First-principles data

AuBGeS4 [I-4], on the lattice of AgBGeS4
functional: DFT (PBEsol)
bulk modulus: 60 GPa

MnGe [P6/mmm], spins alternating (0001) planes
functional: LDA+SOC
density of states within about 0.4 eV of the Fermi level: 1.006 states/eV per atom
largest spin moment on one atom: 1.702 μB
largest orbital moment on one atom, in size: 0.026 μB
measured: MnGe (P213): ordered moment = 1.81 μB (for Mn, in a model of a helix of constant moment, at 1.8 K, by neutron diffraction, on a powder)